Simulation summary

* Ni6PtFe (space group P4/mmm): SevenNet-0 (machine-learned potential) formation energy per atom 0.00 eV atom⁻¹
* ordered Ba0.5Sr0.5TiO3 (space group P4/mmm), -1.5% (001) biaxial strain: LDA (remark: doubtful) hole effective mass mh* harmonically averaged over directions 1.121 m_e
* CoWB (space group Pnma): GGA-PBE unit cell dimension a 5.731 Å, b 3.253 Å, cell parameter along the c axis 6.619 Å; vs measured: a = 5.745, b = 3.203, c = 6.652 Å (diffraction, on the paper's own axes)
* VPtSSe3 (space group P3m1): PBE+D3(BJ) DOS within ~0.2 eV of EF 0.463 states/eV per atom, degree of spin polarisation around EF 76.57 %, maximum site-projected spin moment 1.348 μ_B
* CuGaCd (space group Pmmm): GGA-PBE DOS within ~0.2 eV of EF 0.313 states/eV per atom, average Fermi velocity 10.45 10⁵ m/s
* Al2B2N3Sb (space group R3m): LDA calculated bandgap 0.00 eV
* Y2Cl3 (space group C2/m), +1.2% biaxial strain in the (001) plane: AM05 (remark: doubtful) electron effective mass 1.61 m_e
* ordered PbS0.25Se0.25Te0.5 (space group R3m), +3% biaxial strain in (0001), no Poisson relaxation: rVV10 electron effective mass 0.13 m_e
* SnZrPb2O6 (space group P4/mmm): PW91 (remark: doubtful: it includes the strain energy of another functional's geometry) formation energy per atom -1.93 eV atom⁻¹
* WS2, sheet, +2.4% biaxial strain in its plane: HSE ionization potential (IP) 6.02 eV
* alpha-germanium telluride (space group R3m), -1.6% (11-20) biaxial strain: r²SCAN (remark: without LO-TO splitting) ω_max(Γ) 154 cm⁻¹; vs measured: unstrained GeTe (rhombohedral, R3m): highest zone-centre phonon = 122 cm⁻¹ (A1 mode, Raman)
* V3NiAg2O10 (space group Pm): PBE+U magnetic moment per atom 0.13 μB/atom
* Hg3S2Te (space group C2): PBE+D3(BJ) unit cell dimension a 7.669 Å, b 4.216 Å, cell parameter along the c axis 9.686 Å, density 8.421 g/cm^3, average nearest-neighbor distance ⟨dNN⟩ 2.466 Å, cell angle beta (conventional cell) 92.14 deg
* ZnSnBr6, sheet: LDA electron affinity χ 5.28 eV
* MoZrN2 (space group P-3m1): PET-OMat-S (machine-learned potential) (remark: without LO-TO splitting) ω_max(Γ) 529 cm⁻¹
* ordered Hf0.5Ti0.5GeSi (space group F222), +1.6% biaxial strain in (010), no Poisson relaxation: GGA-PBE average nearest-neighbor distance ⟨dNN⟩ 2.689 Å, distance from titanium to the closest atom in its first coordination shell 2.710 Å, longest Ti–neighbour distance in the first coordination sphere 2.930 Å